Benchmark for K2HgSnSe4 (I-42m)

### Volume
| source | value | notes |
|---|---|---|
| DFT-LDA | 26.24 Å³/atom | calculated |
| WC | 27.93 Å³/atom | calculated |
| HSE | 29.6 Å³/atom | calculated |
| PBEsol+D3(BJ) | 25.78 Å³/atom | calculated |
| PET-OMAD-S (machine-learned potential) | 27.79 Å³/atom | calculated |
| PET-MAD-S 1.6+D3(BJ) (machine-learned potential) | 27.93 Å³/atom | calculated |
| GGA-PBEsol | 27.86 Å³/atom | calculated |
| SevenNet-l3i5 (machine-learned potential) | 30.36 Å³/atom | calculated |
| r2SCAN+SOC | 29 Å³/atom | calculated |
| GGA-PBE | 30.37 Å³/atom | calculated |
| r²SCAN | 29.06 Å³/atom | calculated |
| SG4 | 27.94 Å³/atom | calculated |
| r2SCANh | 28.97 Å³/atom | calculated |
| r2SCAN+rVV10 | 28.03 Å³/atom | calculated |
| measured | 28.27 Å³/atom | diffraction |

### Lattice constant c
| source | value | notes |
|---|---|---|
| r²SCAN | 7.053 Å | calculated |
| HSE | 7.06 Å | calculated |
| GGA-PBEsol | 6.971 Å | calculated |
| measured | 6.95 Å | diffraction |

### Lattice constant a
| source | value | notes |
|---|---|---|
| GGA-PBEsol | 8.01 Å | calculated |
| r²SCAN | 8.12 Å | calculated |
| HSE | 8.19 Å | calculated |
| measured | 8.068 Å | diffraction |